We ran DFT (PBE) on SnNbHfO6 (space group Imm2) (remark: doubtful) and found that its electronic DOS in a window of about ±0.2 eV centered on the Fermi energy is 0.144 states/eV per atom.
We ran r²SCAN+rVV10 on costibite cobalt sulfoantimonide (P = 5 GPa) (remark: doubtful) and found that its electronic DOS in a window of about ±0.2 eV centered on the Fermi energy is 0.084 states/eV per atom.
When α-elemental tin (space group Fd-3m) is calculated with PBEsol+D3(BJ), the electronic DOS in a window of about ±0.2 eV centered on the Fermi energy is 0.056 states/eV per atom, the Hill-averaged shear modulus GH is 22.08 GPa, the VRH-averaged elastic modulus E is 57.04 GPa, the single-crystal elastic constant C11 is 66.12 GPa, the single-crystal elastic constant C12 is 35.37 GPa and the single-crystal elastic constant C44 is 28.15 GPa. In experiments on it, the C11 is 70 GPa (inelastic neutron scattering data), the C12 is 29.3 GPa (inelastic neutron scattering) and the C44 is 36 GPa (gray tin (α), single crystal). In experiments on Sn (I41/amd), the shear modulus is 18 GPa (cast). In experiments on Sn (tetragonal (white tin), I41/amd), the Young's modulus is 53 GPa.
When Ag2CdGeO4 (space group P-3m1) is calculated with DFT (LDA), the electronic DOS in a window of about ±0.2 eV centered on the Fermi energy is 0.339 states/eV per atom.
We ran DFT (r2SCAN) on Pt2InSb (space group Pmn21) (on the lattice of Pt2InAs) and found that its electronic DOS in a window of about ±0.2 eV centered on the Fermi energy is 0.290 states/eV per atom.
We ran AM05 on BaCd4La (space group F-43m) and found that its electronic DOS in a window of about ±0.2 eV centered on the Fermi energy is 0.677 states/eV per atom.
When SbAs7 (space group Pm) (+1.5% biaxial strain in the (100) plane, other dimensions held) is calculated with PBE+D3, the electronic DOS in a window of about ±0.2 eV centered on the Fermi energy is 0.094 states/eV per atom.
When ordered In0.5Al0.5Sb (space group Cm) ((100) biaxial strain, ε∥ = +1%, ε⊥ = 0) is calculated with DFT (r2SCAN), the electronic DOS in a window of about ±0.2 eV centered on the Fermi energy is 0.418 states/eV per atom.
We ran DFT (LDA) on TiMoS4 (space group P-6m2) (+2.25% shear strain between [11-20] and [1-100]) (remark: doubtful) and found that its electronic DOS in a window of about ±0.2 eV centered on the Fermi energy is 0.197 states/eV per atom.
We ran DFT (r2SCAN) on MoCo (space group Pm-3m) and found that its electronic DOS in a window of about ±0.2 eV centered on the Fermi energy is 0.788 states/eV per atom, its Fermi velocity averaged over the Fermi surface is 5.030 10⁵ m/s, its near-EF spin polarization is 17.14 % and its maximum spin magnetic moment on a single atom is 1.781 μB.
We ran DFT (r2SCAN) on BiTiO3 (space group Pm-3m) and found that its electronic DOS in a window of about ±0.2 eV centered on the Fermi energy is 0.464 states/eV per atom.
When Ni2NBr (space group P3m1) is calculated with DFT (PBE), the electronic DOS in a window of about ±0.2 eV centered on the Fermi energy is 1.023 states/eV per atom and the Fermi velocity averaged over the Fermi surface is 2.219 10⁵ m/s.
When Ni2YGe2 (space group I4/mmm) is calculated with DFT (PBEsol), the electronic DOS in a window of about ±0.2 eV centered on the Fermi energy is 0.677 states/eV per atom.
We ran DFT (r2SCAN) on Pb2NCl (space group R-3m) (P = 2 GPa) and found that its electronic DOS in a window of about ±0.2 eV centered on the Fermi energy is 0.095 states/eV per atom.
We ran PW91 on Pb2SrSi2 (space group P-3m1) and found that its electronic DOS in a window of about ±0.2 eV centered on the Fermi energy is 0.270 states/eV per atom.
When hexagonal Pd2Ge (space group P-62m) (+1.5% biaxial strain in the (0001) plane) is calculated with DFT (PBEsol), the electronic DOS in a window of about ±0.2 eV centered on the Fermi energy is 0.223 states/eV per atom, the E_strained − E_unstrained is 1.180 meV atom⁻¹ and the mean in-plane normal stress in the tension-positive convention is 0.996 GPa.
When YHf2Zr (space group Pmm2) (+3.6% uniaxial strain along [001], other dimensions held) is calculated with PW91, the electronic DOS in a window of about ±0.2 eV centered on the Fermi energy is 0.889 states/eV per atom and the Fermi velocity averaged over the Fermi surface is 2.730 10⁵ m/s.
We ran DFT (PBEsol) on AsTe (space group Fm-3m) ((111)-plane biaxial strain: +1%) (remark: doubtful) and found that its electronic DOS in a window of about ±0.2 eV centered on the Fermi energy is 0.538 states/eV per atom and its Fermi velocity averaged over the Fermi surface is 14.71 10⁵ m/s.
We ran DFT (PBEsol) on AlB3As4 (space group Imm2) (remark: doubtful) and found that its electronic DOS in a window of about ±0.2 eV centered on the Fermi energy is 0.068 states/eV per atom.
When SnCdSeTe (space group Pm) (on the lattice of SnGeSeTe) is calculated with DFT (LDA), the electronic DOS in a window of about ±0.2 eV centered on the Fermi energy is 0.125 states/eV per atom.
When CrMoN2 (space group P-3m1) is calculated with DFT (PBEsol), the electronic DOS in a window of about ±0.2 eV centered on the Fermi energy is 0.647 states/eV per atom.
When WTiN (space group P31m) ((0001)-plane biaxial strain: +1.2%) is calculated with DFT (LDA), the electronic DOS in a window of about ±0.2 eV centered on the Fermi energy is 0.449 states/eV per atom.
We ran PBE+D3(BJ) on NbFeS4 (space group P-6m2) and found that its electronic DOS in a window of about ±0.2 eV centered on the Fermi energy is 0.671 states/eV per atom, its near-EF spin polarization is -15.53 % and its maximum spin magnetic moment on a single atom is 1.501 μB.
When Ga3In2PSb4 (space group R3m) is calculated with rSCAN, the electronic DOS in a window of about ±0.2 eV centered on the Fermi energy is 0.054 states/eV per atom.